DFT results

Calculations on alpha-cristobalite germanium oxide (space group No. 92) with mBJ yield a calculated band-gap energy of 5.63 eV. In the lab, GeO2 (rutile, P42/mnm) shows a band gap of 4.68 eV (10 K, optical absorption). With HSE06@PBE, we obtain for a 2D slab of 3R-molybdenum(IV) sulfide (2 layers) (remark: doubtful: the step to a band edge, which was taken from another method's bands, may not hold here) a calculated band-gap energy of 1.79 eV. Calculations on ordered Sn<sub>0.25</sub>Si<sub>0.25</sub>Ge<sub>0.5</sub>O<sub>2</sub> (space group No. 3) with HSE06 yield a calculated band-gap energy of 4.10 eV. With LDA, we obtain for alpha-ZrSi (space group Pnma) a calculated band-gap energy of 0.00 eV. Measurements on it find a band gap of 0 eV (B27, metallic, no gap). Calculations on AsCa<sub>4</sub>OSb (space group No. 107) with HSE06 yield a calculated band-gap energy of 1.86 eV. Calculations on a 2D slab of NbMoReS<sub>6</sub> (niobium molybdenum rhenium sulfide) (space group No. 8) (1 layer) with PBE0 yield a calculated band-gap energy of 2.33 eV. With PBEsol, we obtain for ordered Pb<sub>3</sub>C<sub>2</sub>Sn<sub>0.5</sub>Ge<sub>0.5</sub> (space group No. 5) a calculated band-gap energy of 0.00 eV. Calculations on CsCdIBr2 (space group P4/mmm) with LDA (remark: doubtful: the gap is so narrow that the bands may be crossed or inverted) yield a calculated band-gap energy of 0.07 eV. Calculations on CGeSi<sub>10</sub> (space group No. 8) with LDA yield a calculated band-gap energy of 0.25 eV. Calculations on ordered Mg<sub>0.25</sub>Cd<sub>0.75</sub>S<sub>0.5</sub>Se<sub>0.5</sub> (010) (space group No. 8) (4.2 Å film) with PBEsol+D3 yield a calculated band-gap energy of 2.45 eV. With HSE06, we obtain for a 2D slab of PbSeTeZn (space group No. 160) (4 layers) a calculated band-gap energy of 0.83 eV. With HSE06@PBE, we obtain for zinc-blende ZnS (space group F-43m) a calculated band-gap energy of 3.32 eV. In the lab, it shows a band gap of 3.54 eV (zincblende, 300 K, direct). With GW (G₀W₀@PBEsol), we obtain for LiF (lithium fluoride) a calculated band-gap energy of 13.58 eV. Experimentally, LiF (Fm-3m) has a band gap of 13.7 eV (single crystal, optical absorption). With LDA (VWN), we obtain for TiGeSi (space group C2/c) a calculated band-gap energy of 0.00 eV. With RPBE, we obtain for the (100) surface plane of TiAl<sub>2</sub> intermetallic (space group No. 65) (7.9 Å film) a calculated band-gap energy of 0.00 eV. With r2SCAN, we obtain for a (0001) surface slab of Si<sub>3</sub>N<sub>4</sub> (trisilicon tetranitride) (about 7 Å thick) a calculated band-gap energy of 2.32 eV.